hexagonal CdTe (P63mc), under uniaxial strain of +1% in the [1-100] direction by DFT-PBEsol => atomic volume 34.0 Å^3/atom [experiment: unstrained CdTe (F-43m): volume = 34.01 Å³/atom (diffraction)]
Na2MgZn (P63/mmc), in the Na2MgCd lattice by DFT (LDA) => frequency of the lowest Γ-point optical mode (negative values denote imaginary frequencies) 45.51 1/cm
ScTlSe2 (R-3m) by DFT-PBE => calculated direct gap Eg,dir 0.970 eV
hexagonal La2O3 (P-3m1), -2% uniaxial strain along [0001] by DFT-PBE => calculated direct gap Eg,dir 3.981 eV [experiment: La2O3 (C-form, Ia-3): optical gap = 5.6 eV (film, onset of strong absorption, UV absorption edge)]
HfO2 (P42/nmc), (100) in-plane biaxial strain of -3.6%, no out-of-plane cell relaxation by HSE06@PBE => calculated bandgap energy 6.28 eV [experiment: unstrained HfO2 (amorphous): band gap = 5.7 eV (electron energy loss spectroscopy)]
Cu2V3TaO8 (R-3m) by DFT-r2SCAN => net spin moment 0.43 μB/atom
Cd2SeTe (R3m), +1.2% biaxial strain in the (0001) plane by HSEsol => calculated bandgap energy 0.88 eV
VO2 (I4/mmm), -0.5% biaxial strain in the (100) plane by DFT-r2SCAN => lattice parameter c 5.764 Å, crystal density 1.962 g cm⁻³, average nearest-neighbour interatomic distance 1.767 Å, d_min(V–first shell) 1.765 Å, maximum first-shell V–neighbour separation r_max 1.772 Å, εzz (z normal to the (100) plane) 0.876 % [experiment: unstrained VO2 (P21/c): density = 4.65 g/cm³]